Calculated properties

Crystal, Symmetry, System, Theory, Remark, Result, measured
L21 Ni₂ZrGa, -, -, r2SCAN meta-GGA, -, average volume per atom 13.9 Å³ per atom, volume 14.21 Å³/atom (diffraction)
Li2CdSnTe4, I-4, -, r2SCAN+rVV10, -, average volume per atom 32.6 Å³ per atom, -
Mn₂As₃O₆Br, P2/c, -, r2SCAN+U+rVV10, -, magnetic moment 0.00 μB/atom, -
Ca₃Au₃In (114), Cmcm, -, r2SCAN meta-GGA, -, surface energy 0.70 J/m², -
BiSb₇Te₁₂, C2/m, Cu_Sb, a hydrogen-like model (on r2SCAN+rVV10's band mass), a hydrogen-like estimate, "EA − EV 0.00 eV; deepest defect energy level (above the VBM or below the CBM, whichever is closer) 0.00 eV", -
defect chalcopyrite CdIn₂Te₄, -, -, DD-RSH-CAM with spin-orbit coupling, -, calculated band gap Eg 1.61 eV, band gap 1.26 eV
Sr₂TaO₃N, Immm, -, HSE06 hybrid DFT, -, calculated min. direct gap 1.82 eV; calculated band-gap energy (incl. SOC) 1.80 eV, -
CaAl₂Si₂ (0001), P3̄m1, -, r2SCAN meta-GGA, -, surface energy 0.90 J/m², -
Sc₅PS₄, Immm, -, r2SCAN meta-GGA, -, heat of formation -2.06 eV/atom, -
Fe3CoGa, Cm, (100) surface, RPBE, "on the FeGa side of (100), next to Fe and Ga", dissociative chemisorption energy of H₂ with fragments on neighbouring sites at the RPBE level 0.00 eV, -
Zn16Ge15SiAs8P24, P1, (112) surface, r2SCAN meta-GGA, -, surface energy 0.84 J/m², -
Mg4Cd8Zn4OTe15, P1, -, G0W0 with spin-orbit coupling, -, calculated band gap Eg 1.56 eV, -